At the LDA level, a sheet of ScGe2SbSe5 [P3m1] (1 layer) (remark: doubtful) shows an ionisation energy of 6.40 eV.
According to LDA, BeSnAs2(11-20) surface [R3m] (5.9 Å thick film) (remark: doubtful) has a mean density of states in a window of roughly ±0.2 eV centred on EF of 0.248 states/eV per atom.
According to r2SCAN+D3(BJ), an ultrathin sheet of BiSbSeTe2 [R3m] (1-layer) has a computed minimum direct band gap of 1.275 eV.
At the MACE-MPA-0+D3(BJ) (machine-learned potential) level, Bi2O2Se [I4/mmm] shows an atomic volume of 18.5 Å^3/atom. Measurements on it find a volume of 18.49 Å³/atom (diffraction).